First-principles data

Cu4MnSi2S7 [P1] by HISS => theoretical widest DOS gap near the Fermi level EF 2.943 eV, theoretical electronic gap between occupied and empty levels 2.943 eV, largest single-site spin moment (m_max) 4.477 Bohr magnetons
MgCd2ZnS4 [R3m], neutral S vacancy (next to 3 Mg and 1 Zn), 32-atom cell by optB88-vdW => theoretical widest DOS gap near the Fermi level EF 1.303 eV, theoretical electronic gap between occupied and empty levels 1.303 eV
Bi₃InSe₆ [Cm, no. 8], Hf replacing Bi (site 1 of 3), 1 in 9 by HSE06+D3(BJ) => theoretical widest DOS gap near the Fermi level EF 0.974 eV, theoretical electronic gap between occupied and empty levels 0.000 eV; vs measured: Bi1.5In0.5Se3 (alloy, R-3m): band gap 0.6 eV (film, optical)
wurtzite-stannite MgCu₂SiSe₄, Re replacing Si, 1 in 4 by HSE06 => theoretical widest DOS gap near the Fermi level EF 1.075 eV, theoretical electronic gap between occupied and empty levels 1.075 eV, M_tot per cell 1 Bohr magnetons, largest single-site spin moment (m_max) 0.772 Bohr magnetons
potassium hexachloromanganate(IV) [Fm-3m, no. 225], S replacing Cl, 1 in 24 by RS-DDH (remark: doubtful) => theoretical widest DOS gap near the Fermi level EF 1.702 eV, theoretical electronic gap between occupied and empty levels 1.702 eV
potassium iodate [R3c, no. 161], Ba replacing K, 1 in 8 by HSE06 => theoretical widest DOS gap near the Fermi level EF 3.028 eV, theoretical electronic gap between occupied and empty levels 0.000 eV; vs measured: undoped KIO3 (P1): optical gap 4.02 eV (single crystal, 298 K, optical absorption edge)
ordered ZnS₀.₁₂₅Se₀.₈₇₅ [P3m1, no. 156], neutral vacancy on the Se sublattice (site 1 of 7), 48-atom cell by HSE06 => theoretical widest DOS gap near the Fermi level EF 2.386 eV, theoretical electronic gap between occupied and empty levels 2.386 eV
Mg₃Cd₃S₅Te [Cm, no. 8], neutral vacancy on the Mg sublattice (next to 4 S), 36-atom cell by HSE06 (remark: doubtful: the moment doesn't fit the electron count, so bands are partly filled on this k-mesh) => theoretical widest DOS gap near the Fermi level EF 1.991 eV, theoretical electronic gap between occupied and empty levels 0.000 eV, M_tot per cell 1 Bohr magnetons, largest single-site spin moment (m_max) 0.373 Bohr magnetons